Computed values

## Tl2O (P63/mmc), (0001) surface
r2SCAN+rVV10 results
IP: 4.80 eV

## sphalerite-type cadmium selenide
HSE06+D3 results
cell volume per atom: 27.7 Å³ per atom
experimental value: CdSe (P63mc): volume = 28.05 Å³/atom (diffraction)

## Mg2MnN2 (#164)
HSE results
calculated band-gap energy: 1.71 eV

## K2TiO2(O2) (#15)
HSE results
calculated band-gap energy: 4.98 eV

## Mn3Pt (#115)
r²SCAN results
shear elastic modulus: 62 GPa
Young's modulus: 159 GPa

## LiAlSiO4 (I-4)
r²SCAN results
mass density: 2.60 g/cc
signed distance to the hull of all other phases (positive above): 48 meV per atom
cohesive energy (E_coh): 6.01 eV atom⁻¹
experimental value: LiAlSiO4 (α-eucryptite): density = 2.67 g/cm³

## Nb7S12F (P31m)
r2SCAN+rVV10 results
E_exfol: 5.7 meV Å⁻²

## MgBeGe2As4 (#82)
HSE results
net spin moment: 0.00 Bohr magnetons per atom

## LaLu(BO3)2 (#11)
HSE results
calculated band-gap energy: 6.00 eV

## SrMnO4 (P21/c)
HSE results
calculated smallest direct band-gap energy E_g,dir: 1.76 eV

## Ti3Au3C2 (#194), (0001) surface plane
the study of adsorption in HSE06 (starting from r2SCAN's structures) results
remark: on one of two sides that nearly tie
oxygen adsorption energy calculated with the HSE06 hybrid functional: 3.02 eV

## copper(I) vanadate (#121)
HSE results
calculated band-gap energy: 1.82 eV
experimental value: optical gap = 1.17 eV (roughly, at an unstated temperature, by diffuse reflectance, on a powder)

## AlAsS4 (P21/c)
HSE06+D3 results
cell volume per atom: 23.0 Å³ per atom

## CaGd7Al7SiO24 (P1)
r²SCAN results
cell volume per atom: 10.2 Å³ per atom

## ZnInGa2As3Te (#36)
r2SCAN+rVV10 results
cell volume per atom: 25.2 Å³ per atom

## Mg3Si2Te6 (#163)
r2SCAN+rVV10 results
formation energy: -0.62 eV atom⁻¹

## Cd30SnSe21S11 (Cm)
HSE results
calculated smallest direct band-gap energy E_g,dir: 1.44 eV

## Mg2PI (#164)
HSE results
cell volume per atom: 26.4 Å³ per atom

## CdZn2Sn3N6 (P31m)
r2SCAN+rVV10 results
net spin moment: 0.00 Bohr magnetons per atom

## Sr16Ge3As2Te7 (P1)
r2SCAN+rVV10 results
cell volume per atom: 33.3 Å³ per atom

## Co4Zn3Ga7 (#194), (0001) surface plane
r2SCAN+rVV10 results
E_surf: 1.29 J m-2

## GeSb8Te (Cm)
HSE results
calculated band-gap energy: 0.00 eV

## LiBe2InTe4 (#121)
HSE results
calculated band-gap energy: 2.07 eV

## Bi3In3Se8 (#166)
r2SCAN+rVV10 results
net spin moment: 0.00 Bohr magnetons per atom